{"formula": "Na2LiTlI4", "sg": "Cmmm", "case": "biaxially strained by -1% in the (010) plane", "xc": "RS-DDH", "computed VBM–CBM gap [eV]": 4.16}
{"formula": "ScGaBi2S6", "sg": "Pm", "xc": "PBEsol", "cell volume per atom [Å3/atom]": 24.0}
{"formula": "zinc carbodiimide", "sg": "R-3m", "observed": "ZnCN2 (I-42d): volume 13.16 Å³/atom (293 K, diffraction)", "xc": "PBEsol+U", "cell volume per atom [Å3/atom]": 10.1}
{"formula": "SrRh2Sn2", "sg": "Fmmm", "xc": "optPBE-vdW", "cell volume per atom [Å3/atom]": 23.3}
{"formula": "Sr2Cr3As2O2", "sg": "I-4m2", "case": "at 4 GPa", "observed": "Sr2Cr3As2O2 (I4/mmm) at ambient pressure: ordered moment 3.34 μB (for Cr, neutron powder diffraction)", "xc": "LDA+U", "N(E) within ~0.2 eV of EF [states/eV per atom]": 0.329, "degree of spin polarisation around EF [%]": 16.87, "maximum local spin moment [μB]": 3.779}
{"formula": "W2TiSiC4", "sg": "P3m1", "case": "biaxially strained by +1% in the (0001) plane", "xc": "PET-MAD-S 1.6 (machine-learned potential)", "strain energy per atom [meV/atom]": 1.725, "⟨σ∥⟩ (tension positive) [GPa]": 2.199}
{"formula": "AgCu2GaO4", "sg": "I-42m", "xc": "PBEsol", "lowest q = 0 optical phonon frequency ν_opt (minus sign if imaginary) [1/cm]": 63.45}
{"formula": "SrO2", "sg": "Cmcm", "case": "-1% uniaxial strain along [100]", "xc": "HSE06", "computed VBM–CBM gap [eV]": 4.43}
{"formula": "RbGaAsH", "sg": "P3m1", "xc": "optPBE-vdW", "cell volume per atom [Å3/atom]": 23.7}
{"formula": "V3Ge", "sg": "P4/mmm", "xc": "LDA", "N(E) within ~0.2 eV of EF [states/eV per atom]": 1.011, "Fermi velocity averaged over the Fermi surface [10⁵ m/s]": 2.212}
{"formula": "Na2AgCl3", "sg": "Immm", "case": "(001) biaxial strain, ε∥ = +2%, ε⊥ = 0", "xc": "HSE06", "average nearest-neighbor distance ⟨dNN⟩ [Å]": 2.833, "distance from chlorine to the closest atom in its first coordination shell [Å]": 2.830, "maximum distance from Cl to its first-shell neighbors [Å]": 2.877}
{"formula": "MgYZr2C", "sg": "P4/mmm", "xc": "PBEsol", "heat of formation [eV atom⁻¹]": -0.29}